First-principles data

Q: What does DFT-PBEsol give for Hg1 Se3 Te3 Zn5 (No. 156)?
A: The lowest photon energy hν with α ≥ 10 μm⁻¹ is 2.434 eV, the optical reflectivity at a wavelength of 589 nm is 29.06 %, the n at 589 nm is 3.311, the optical constant k at λ = 589 nm is 0.291, the n at 193 nm is 1.616 and the optical constant k at λ = 193 nm is 2.408.

Q: What does SevenNet-l3i5 (machine-learned potential) give for Sc6Cu2ZnAg3 (I4mm)?
A: The K_0 is 77 GPa.

Q: What does MS2 give for Hf3 N8 Si3 (No. 146) (+1.5% biaxial strain parallel to (0001))?
A: The calculated min. direct gap is 2.951 eV.

Q: What does DFT-PBEsol give for LaYO₃ (lanthanum yttrium oxide) (No. 13) (remark: doubtful)?
A: The hole conductivity effective mass (directional harmonic mean) is 1.155 mₑ.

Task: estimate the DFT-HSE06 result for Y5NiSe4 (I4/m).
Answer: average volume per atom 23.6 Å3/atom

Task: estimate the PET-OMat-S (machine-learned potential) result for In₆GaAlN₈ (indium gallium aluminum nitride) (No. 156).
Answer: formation energy per atom -0.20 eV atom⁻¹

Task: estimate the DFT-r2SCAN result for ScNiO₃ (scandium nickel oxide) (No. 62) (ferromagnetic (110) sheets with alternating magnetization).
Answer: average volume per atom 9.6 Å3/atom

Q: What does DFT-HSE06 give for Cu₄Si (copper silicide) (No. 87)?
A: The calculated bandgap is 0.00 eV.

Task: estimate the PBEsol+D3 result for InGaP2 (Pmm2).
Answer: calculated bandgap 0.00 eV
In experiments on InGaP2 (alloy, F-43m), the band gap is 1.9 eV (295 K).

Q: What does DFT-HSE06 give for InGa₄AlP₆ (indium gallium aluminum phosphide) (No. 25) (remark: doubtful)?
A: The effective mass of electrons is 0.37 mₑ.

Q: What does EAM (force field) give for the Mg-Ni-Al compound MgNi₂Al (No. 225)?
A: The average volume per atom is 15.5 Å3/atom.

Task: estimate the PET-OMat-S (machine-learned potential) result for Ag1 As1 Sc2 Se2 (No. 119) (lattice fixed to that of AgIn₂AsSe₂).
Answer: isotropic shear modulus μ (Hill approximation) 8.15 GPa, aggregate Young's modulus Y (VRH) 22.98 GPa, C11 59.49 GPa, C12 31.90 GPa, C13 37.99 GPa and C33 50.47 GPa

Task: estimate the DFT-PBEsol result for Cd1 Pb3 S1 Se3 (No. 38) (chemically ordered, Pm).
Answer: average volume per atom 26.2 Å3/atom

Task: estimate the DFT (LDA) result for L12 Fe₃Ge (spin-parallel state).
Answer: density of states N(E) averaged over approximately E_F ± 0.2 eV 0.870 states/eV per atom, Fermi-surface average of v_F 2.186 10⁵ m/s, spin polarisation near the Fermi level -67.75 % and highest spin moment of any atom 2.088 μ_B
Measurements on Fe3Ge (Pm-3m) find an ordered moment of 2.2 μB (for Fe, magnetization and Mossbauer spectroscopy).

Q: What does DFT-HSE06 give for AgReO₄ (silver rhenium oxide) (No. 110) (remark: doubtful: it relaxed to a cell whose proportions differ from the given one's by over 8%)?
A: The K_0 is 22 GPa.
In the lab, AgReO4 (I41/a) shows a bulk modulus of 31 GPa.

Task: estimate the DFT-r2SCAN result for the Sc-Mn-Co compound Sc₂MnCo₃ (No. 164) (lattice fixed to that of Sc₂MnRh₃).
Answer: calculated bandgap 0.00 eV